Computed values

[PET-MAD (a learned potential that was trained on r2SCAN), at its own relaxed structure and not DFT's] pyrite-type OsS2 (Pa-3): mean atomic volume = 15.0 A^3/atom [experiment: volume 14.79 Å³/atom (diffraction)]
[HSEsol] erbium vanadate (#141): a-axis length = 7.004 angstrom, cell length c = 6.169 angstrom [experiment: a = 7.1, c = 6.28 Å (powder XRD)]
[DFT-r2SCAN] alpha-copper indium selenide: binding energy per atom relative to free atoms = 3.40 eV atom⁻¹ [experiment: cohesive energy 3.239 eV per atom (mass spectrometry)]
[vdW-DF-cx] Ce1 Sn3 (#221): compression modulus = 67 GPa [experiment: bulk modulus 55 GPa]
[HSEsol] LiH (Fm-3m): maximum Gamma-point phonon wavenumber with the LO-TO correction = 1130 1/cm, ω_LO(Γ) = 1130 1/cm [experiment: zone-centre LO phonon 140 meV, or 1130 cm⁻¹]
[DFT-PBE] orthorhombic SiP (Cmc21): heat of formation = -0.17 eV atom⁻¹ [experiment: formation enthalpy -0.321 eV/atom (298 K)]
[DFT-r2SCAN] D022 VNi3: a-axis length = 3.488 angstrom, cell length c = 7.129 angstrom [experiment: a = 3.54, c = 7.22 Å (D0_22)]
[AM05] Cl1 Mo1 Na3 O4 (#129): a-axis length = 7.564 angstrom, cell length c = 5.382 angstrom [experiment: a = 7.494, c = 5.341 Å (296 K, diffraction)]
[DFT-PBE] TbPO4 (I41/amd): mean atomic volume = 12.4 A^3/atom [experiment: volume 12.18 Å³/atom (diffraction)]
[DFT-PBEsol] dioptase (CuSiO3·H2O): stiffness matrix element C33 = 166 GPa, stiffness matrix element C44 = 39.4 GPa, stiffness matrix element C66 = 40.6 GPa
[DD-r2SCANH with spin-orbit coupling] Ag2 Ba1 S4 Sn1 (#23), single point on the r2SCAN geometry: calculated direct band gap = 2.32 eV
[B3LYP] Ge2 Mn1 Na2 Se6 (#140): heat of formation = -0.78 eV atom⁻¹
[r2SCAN0] hexagonal lutetium manganite (#185): stiffness matrix element C33 = 383 GPa, stiffness matrix element C44 = 116 GPa, stiffness matrix element C66 = 63.4 GPa
[r2SCAN+D4] L21 Cu2MnAl: a-axis length = 5.883 angstrom [experiment: a = 5.9 Å]
[DFT-PBEsol] L12 ZrRh3: longitudinal sound velocity = 6.04 km/s, transverse speed of sound = 3.36 km/s, Θ_D = 450 K [experiment: Debye temperature 436 K (calorimetric)]
[revPBE] CrB-type ZrNi: longitudinal sound velocity = 4.98 km/s, transverse speed of sound = 2.22 km/s, Θ_D = 284 K [experiment: Debye temperature 270 K (CrB type)]
[revPBE+D3] GdFeO3-type barium zirconium trisulfide: heat of formation = -1.95 eV atom⁻¹
[DD-r2SCANH] disodium hexatitanate (#12), single point on the r2SCAN geometry: calculated energy band gap = 5.33 eV [experiment: band gap 3.5 eV (powder)]
[HSE06+D3] andradite (Ca3Fe2Si3O12): calculated energy band gap = 4.03 eV
[optB88-vdW] NbN (Fm-3m): polycrystalline shear modulus G = 126 GPa, polycrystalline elastic modulus E = 333 GPa, polycrystalline Poisson's ratio ν = 0.321, stiffness matrix element C11 = 674 GPa, stiffness matrix element C12 = 128 GPa, stiffness matrix element C13 = 128 GPa [experiment: shear modulus 165 GPa (Voigt average of elastic constants measured by neutron scattering), Young's modulus 360 GPa (cubic, 298 K), Poisson's ratio 0.26 (sound velocity), C11 608 GPa (295 K, neutron scattering), C12 134 GPa (295 K, neutron scattering)]
[AM05] Na2ZnGe2Se6 (I4/mcm): mean atomic volume = 26.6 A^3/atom [experiment: volume 25.62 Å³/atom (293 K, diffraction)]
[vdW-DF2] 2-manganese tetraphosphide: Mn spin magnetic moment m_s = 0.00 μB
[HISS] villiaumite (sodium fluoride), single point on the r2SCAN geometry: calculated energy band gap = 9.91 eV [experiment: band gap 11.5 eV (approximate value)]
[optB88-vdW] α-arsenic(III) telluride: a-axis length = 14.569 angstrom, cell parameter along the b axis = 4.096 angstrom, cell length c = 10.061 angstrom, beta = 96.03 ° [experiment: a = 14.337, b = 4.015, c = 9.887 Å (powder diffraction, on the paper's own axes)]
[HSE06+D3] Ba3 Gd2 P4 S16 (#60): heat of formation = -1.39 eV atom⁻¹
[DFT (LDA)] hexavanadium tridecaoxide (#12) (remark: in its own antiferromagnetic order): net spin moment = 0.00 μ_B/atom
[r2SCANh] Fe1 Ge1 H6 O6 (#1): Fe spin magnetic moment m_s = 3.51 μB
[vdW-DF3-opt2] Bi1 O9 Sm1 W2 (#62) (remark: 4f levels left out): calculated energy band gap = 2.86 eV
[BEEF-vdW, with its ensemble's spread] cubic indium sesquioxide: heat of formation = -1.58 eV atom⁻¹ [experiment: formation enthalpy -925.8 kJ/mol, or -1.919 eV/atom (298 K, Kubaschewski thermochemical tables)]
[optB86b-vdW] Fe4 La1 Sb12 (#204): a-axis length = 9.133 angstrom [experiment: a = 9.148 Å (polycrystal, powder X-ray diffraction)]
[LC-ωPBE] Au2 K2 S4 Sn1 (#2), using the r2SCAN-rVV10 relaxed structure: calculated energy band gap = 7.55 eV [experiment: band gap 2.78 eV]
[DFT-HSE06] rubidium hexaiodotellurate(IV) (#225): heat of formation = -0.83 eV atom⁻¹